First-principles data

[PBEsol] LiRuP (P-62m): lowest optical phonon at the zone centre (negative if imaginary) = 168.7 cm⁻¹
[PBE] LaCoAl2 (Cmmm), (001) plane strained biaxially by +3%, remaining dimensions unchanged: mean distance to the nearest neighbour = 2.705 Å, shortest distance from Al to its first shell of neighbours = 2.473 Å, longest distance from Al to its first shell of neighbours = 2.740 Å
[PET-OMat-S (machine-learned potential)] B4SbP3 (P-43m), (110) plane strained biaxially by +2%: energy relative to the unstrained cell = 10.71 meV/atom, mean in-plane stress, positive in tension = 6.276 GPa
[vdW-DF-C09] As2FeAlO6 (Pmm2): net magnetic moment = 0.50 μB per atom
[r²SCAN] In2GaP2As (I-4m2): elastic constant C33 = 106.7 GPa, elastic constant C44 = 45.91 GPa, Poisson's ratio (Hill average) = 0.273, Vickers hardness (empirical estimate) = 5.627 GPa, longitudinal speed of sound in a polycrystal = 4.936 km/s, transverse speed of sound in a polycrystal = 2.759 km/s
[r²SCAN] In5Al3N8 (P3m1), on the lattice of Ga5Al3N8: hole mass (harmonic mean over directions) = 0.709 m_e
[PBE+D3(BJ)] double perovskite Cs2AgInBr6 (Fm-3m): volume = 33.9 Å³ per atom
[r²SCAN] ordered Sc0.8In0.2N (C2/m), (001) plane strained biaxially by -1%: volume = 11.6 Å³ per atom
[PBE] Zr2CN (R-3m): volume = 12.6 Å³ per atom
[GFN1-xTB (tight binding)] In3Ga2AlP6 (P3m1), (0001) plane strained biaxially by +2.4%, remaining dimensions unchanged: energy relative to the unstrained cell = 13.16 meV/atom, mean in-plane stress, positive in tension = 3.466 GPa
[PBEsol] Mo4Ag (I4/mmm): density of states within about 0.2 eV of the Fermi level = 0.922 states/eV per atom
[MS2] LiGaC (P6_3/mmc): elastic constant C13 = 16.35 GPa, elastic constant C33 = 52.55 GPa, elastic constant C44 = 28.22 GPa, Poisson's ratio (Hill average) = 0.273, longitudinal speed of sound in a polycrystal = 5.903 km/s, transverse speed of sound in a polycrystal = 3.299 km/s
[PBEsol] TiSnO4 (Cmmm): shear modulus (Hill average) = 99.37 GPa, Young's modulus (Hill average) = 257.3 GPa
[PBEsol] ordered InGa0.5Al0.5O3 (P-6m2), (0001) plane strained biaxially by +3.6%: volume = 11.7 Å³ per atom
[PBE+D3(BJ)] TaVS2Se2 (P3m1): net magnetic moment = 0.15 μB per atom
[PBE+D3(BJ)] InS (R3m): volume = 26.2 Å³ per atom [measured: InS (Pnnm): volume 23.29 Å³/atom (diffraction)]